orthorhombic perovskite LaGaO3 by revPBE -> elastic constant C33 267 GPa, elastic constant C44 82.8 GPa, elastic constant C66 92.8 GPa
CuCrO2 (space group R-3m) by hybrid DFT (HSE06) -> calculated band gap 3.3 eV; vs experimental value: band gap 3.2 eV
hcp Co by PBE+D3 -> isotropic shear modulus 117 GPa, isotropic Young's modulus 300 GPa, isotropic Poisson's ratio 0.286, elastic constant C11 397 GPa, elastic constant C12 185 GPa, elastic constant C13 122 GPa; vs experimental value: shear modulus 78.5 GPa (298 K), Young's modulus 210 GPa (α (hcp)), Poisson's ratio 0.32 (single crystal, Voigt-Reuss average of measured single-crystal constants), C11 307 GPa (hexagonal, single crystal, 298 K, adiabatic), C12 165 GPa (hcp, single crystal, 298 K, adiabatic), C13 103 GPa (hexagonal, single crystal, 298 K, adiabatic)
rock-salt RbI (space group Fm-3m) by LAK -> elastic constant C33 34.3 GPa, elastic constant C44 3.0 GPa, elastic constant C66 3.0 GPa; vs experimental value: C44 2.81 GPa (rock salt, single crystal)
Ba3V4O13 (space group C2/c, #15) by revPBE (remark: it relaxed far from the starting structure) -> energy of formation -2.7 eV/atom
olivine-type BeAl2O4, structure relaxed at the r²SCAN level by evGW0 -> calculated band gap 10.3 eV; vs experimental value: band gap 9.0 eV (single crystal, 300 K, estimate from VUV reflection and luminescence excitation spectra)
rock-salt PbSe (space group Fm-3m, #225) by vdW-DF2 -> isotropic shear modulus 23.8 GPa, isotropic Young's modulus 59.7 GPa, isotropic Poisson's ratio 0.253, elastic constant C11 96.1 GPa, elastic constant C12 12.4 GPa, elastic constant C13 12.4 GPa; vs experimental value: shear modulus 25.4 GPa, Young's modulus 66.9 GPa (clausthalite), Poisson's ratio 0.29 (300 K, from measured sound speeds, ultrasonic pulse-echo), C11 123.7 GPa (300 K), C12 19.8 GPa (rock salt, 195.8 K)
Y2Mo4O15 (space group P2_1/c, #14) by DFT-PBE -> volume 17 Å³/atom; vs experimental value: volume 15.79 Å³/atom (293 K, diffraction)
catangasite (Ca3Ga3TaSi2O14) by optB88-vdW -> elastic constant C33 216 GPa, elastic constant C44 28.3 GPa, elastic constant C66 38.8 GPa; vs experimental value: C33 225.1 GPa (impedance and pulse-echo), C44 39.02 GPa (4.2 K, ultrasonic pulse-echo), C66 40.6 GPa (impedance and pulse-echo)
AuCl3 (space group P21/c) by r2SCAN, corrected for spin-orbit coupling -> calculated least direct gap 1.55 eV
Zr2SnC MAX phase (space group P6_3/mmc, #194) by B3LYP -> elastic constant C33 226 GPa, elastic constant C44 83.7 GPa, elastic constant C66 73.6 GPa
PrNi5 (space group P6/mmm, #191) by HSEsol -> lattice constant a 4.930 Å, lattice constant c 3.887 Å; vs experimental value: a = 4.957, c = 3.976 Å (CaCu5 type)